First-principles data

1. Zr4InAlN2 (P-6m2), +1% (0001) biaxial strain: PBEsol mean density of states in a window of roughly ±0.2 eV centred on EF 0.373 states/eV per atom, strain-induced change in total energy 2.414 meV/atom, mean in-plane normal stress in the tension-positive convention 2.609 GPa
2. Zr2CN (P4/mmm), uniaxial strain ∥ [001]: -1.5%: PBEsol mean density of states in a window of roughly ±0.2 eV centred on EF 0.246 states/eV per atom, Fermi velocity averaged over the Fermi surface 8.040 10⁵ m/s, strain-induced change in total energy 4.645 meV/atom, uniaxial stress σ (positive in tension) -8.130 GPa
3. Ag2CuSn (Pmm2), uniaxial strain ∥ [001]: +0.5%: r2SCAN mean density of states in a window of roughly ±0.2 eV centred on EF 0.260 states/eV per atom, strain-induced change in total energy 0.084 meV/atom, uniaxial stress σ (positive in tension) 0.312 GPa
4. fluorite-type PtSn2 (Fm-3m), -1.6% (001) biaxial strain: PBE mean density of states in a window of roughly ±0.2 eV centred on EF 0.360 states/eV per atom, Fermi velocity averaged over the Fermi surface 8.720 10⁵ m/s, strain-induced change in total energy 4.119 meV/atom, mean in-plane normal stress in the tension-positive convention -1.975 GPa
5. 1T-PtTe2, at 4.5 GPa: LDA mean density of states in a window of roughly ±0.2 eV centred on EF 0.408 states/eV per atom, direction-averaged Drude plasma frequency 5.515 eV, Drude ħω_p (ab-plane component) 5.760 eV, c-axis Drude plasma frequency 4.990 eV, orientation-averaged ρλ product 14.15 10⁻¹⁶ Ω m², basal-plane resistivity scaling figure of merit (ρ0λ) 13.45 10⁻¹⁶ Ω m²; vs experiment: PtTe2 (P-3m1): plasma energy = 3.43 eV (in the basal plane, at 10 K, from infrared reflectivity, on a single crystal); PtTe2 (P-3m1) at ambient pressure: plasma energy = 3.43 eV (in the basal plane, 10 K, Drude-Lorentz fit to infrared conductivity)
6. MnCoNi2 (Pmmm): PBEsol (remark: not the ground state) mean density of states in a window of roughly ±0.2 eV centred on EF 1.249 states/eV per atom, Fermi velocity averaged over the Fermi surface 2.082 10⁵ m/s, spin polarization ratio near the Fermi energy 7.61 %, largest atomic spin magnetic moment 2.532 μ_B
7. Cr3TaCN3 (P3m1), +1.6% uniaxial deformation along [0001], cell otherwise fixed: WC mean density of states in a window of roughly ±0.2 eV centred on EF 0.424 states/eV per atom
8. Re3Mn3In2C2 (P4mm): LDA (remark: not the ground state) mean density of states in a window of roughly ±0.2 eV centred on EF 0.973 states/eV per atom, spin polarization ratio near the Fermi energy 7.51 %, largest atomic spin magnetic moment 1.755 μ_B
9. ZrSe2 (P63/mmc): LDA (remark: doubtful) mean density of states in a window of roughly ±0.2 eV centred on EF 0.270 states/eV per atom
10. SbNbS4 (P3m1), in the unit cell of SbVS4: SCAN mean density of states in a window of roughly ±0.2 eV centred on EF 0.574 states/eV per atom
11. InNbS3, atomically thin sheet, under an in-plane biaxial strain of -0.75%: LDA (remark: doubtful) mean density of states in a window of roughly ±0.2 eV centred on EF 0.373 states/eV per atom
12. Cr4AlPbC2 (P-6m2), in the unit cell of Cr4AlGeC2: LDA mean density of states in a window of roughly ±0.2 eV centred on EF 0.842 states/eV per atom, spin polarization ratio near the Fermi energy -1.43 %, largest atomic spin magnetic moment 0.512 μ_B
13. 1T-NbSe2 (P-3m1): TPSS mean density of states in a window of roughly ±0.2 eV centred on EF 0.537 states/eV per atom, Fermi velocity averaged over the Fermi surface 5.236 10⁵ m/s
14. rutile VO2 (P42/mnm), +1% biaxial strain in the (001) plane: PBE (remark: doubtful) mean density of states in a window of roughly ±0.2 eV centred on EF 0.824 states/eV per atom
15. HfCo2Si2 (I4/mmm): TPSS mean density of states in a window of roughly ±0.2 eV centred on EF 0.466 states/eV per atom
16. RuNbO4 (Cmmm), uniaxial strain ∥ [010]: +1.2%: PBEsol mean density of states in a window of roughly ±0.2 eV centred on EF 0.721 states/eV per atom, strain-induced change in total energy 1.863 meV/atom, uniaxial stress σ (positive in tension) 4.486 GPa
17. theta-CuGa2, -2.25% (001) biaxial strain: PW91 mean density of states in a window of roughly ±0.2 eV centred on EF 0.255 states/eV per atom, Fermi velocity averaged over the Fermi surface 11.04 10⁵ m/s
18. YMoSi (P4/nmm), in the unit cell of YMnSi: WC+SOC mean density of states in a window of roughly ±0.2 eV centred on EF 0.891 states/eV per atom
19. La2BiAlO6 (P4/mmm): r2SCAN (remark: doubtful) mean density of states in a window of roughly ±0.2 eV centred on EF 0.271 states/eV per atom
20. VPtTe4 (C2/m): optB88-vdW mean density of states in a window of roughly ±0.2 eV centred on EF 0.547 states/eV per atom, spin polarization ratio near the Fermi energy 42.20 %, largest atomic spin magnetic moment 1.465 μ_B
21. WMoGe2Si2 (P4mm): vdW-DF-cx mean density of states in a window of roughly ±0.2 eV centred on EF 0.159 states/eV per atom
22. TaSi3C2Ge2 (Cmm2): r2SCAN mean density of states in a window of roughly ±0.2 eV centred on EF 0.336 states/eV per atom
23. In2GaSeS3 (P3m1), uniaxial strain ∥ [11-20]: +4.5%: r²SCAN+D3(BJ) mean density of states in a window of roughly ±0.2 eV centred on EF 0.426 states/eV per atom, strain-induced change in total energy 4.211 meV/atom, uniaxial stress σ (positive in tension) 1.091 GPa
24. TaMoS2Te2 (P-6m2), uniaxial strain ∥ [0001]: +0.8%: vdW-DF-cx mean density of states in a window of roughly ±0.2 eV centred on EF 0.757 states/eV per atom, strain-induced change in total energy 0.124 meV/atom, uniaxial stress σ (positive in tension) 0.424 GPa